Calculated properties

PBE predicts that ScBN$_2$ (space group P4/mmm, #123) (at 6 GPa) has a cell length a of 2.957 Å, a unit-cell parameter c of 4.183 Å, a density of 3.803 g/cm^3, an average nearest-neighbor distance ⟨d$_{NN}$⟩ of 2.091 Å and an average distance from the B site to its 6 nearest neighbors of 2.091 Å.

PBE+U gives Mn$_2$NiNb$_2$O$_8$ (space group C2/c, #15) an average volume per atom of 11.9 A^3/atom.

PBE gives vacancy-ordered double perovskite Rb2SnBr6 (space group Fm-3m) (+1% biaxial strain in the (110) plane) a CBM effective mass of 0.40 m0.

MACE-MPA-0 (machine-learned potential) gives Ni2OS (space group P3m1) a bulk modulus B of 62 GPa.

PBEsol predicts that low cristobalite (SiO$_2$) has a total energy with respect to the C2221 structure of -0.47 meV/atom.

PBEsol predicts that KSrCO$_3$F (space group P-6m2, #187) (-1% biaxial strain in the (0001) plane) has an average volume per atom of 15.6 A^3/atom. In experiments on unstrained KSrCO3F (P-6m2), the volume is 16.07 Å³/atom (293 K, diffraction).

PET-OMAD-S (machine-learned potential) predicts that rutile TiO2 (space group P42/mnm) (+1.2% uniaxial strain along [001]) has a strain energy of 1.603 meV/atom and a stress along the uniaxial loading direction (positive for tension) of 4.213 GPa.

PBE gives Sr3In (space group Fm-3m) (remark: without LO-TO splitting) an ω$_{max}$(Γ) of 113 cm⁻¹.